AlNb2B6 [P6/mmm], on the lattice of MgNb2B6 by HSEsol -> calculated band gap 0.00 eV
HgCN$_2$ [P2$_1$/c, No. 14], +3% isotropic strain within the (010) plane by r²SCAN+rVV10 -> lattice parameter along the a axis 5.651 Å, b lattice parameter 6.834 Å, unit-cell parameter c 6.926 Å, volumetric mass density 6.418 g cm⁻³, mean NN distance 1.433 Å, min. C–1NN distance 1.185 Å [experiment: HgCN2 (P21/c): a = 5.552 Å (diffraction by Liu et al., on the paper's own axes)]
Ca$_3$In$_2$Ga [Cmmm, No. 65] by DFT-r2SCAN -> mean atomic volume 27.0 A^3/atom
Cu$_2$HgSiSeS$_2$Te [Cm, No. 8] by DFT-r2SCAN -> calculated minimum direct energy gap 0.558 eV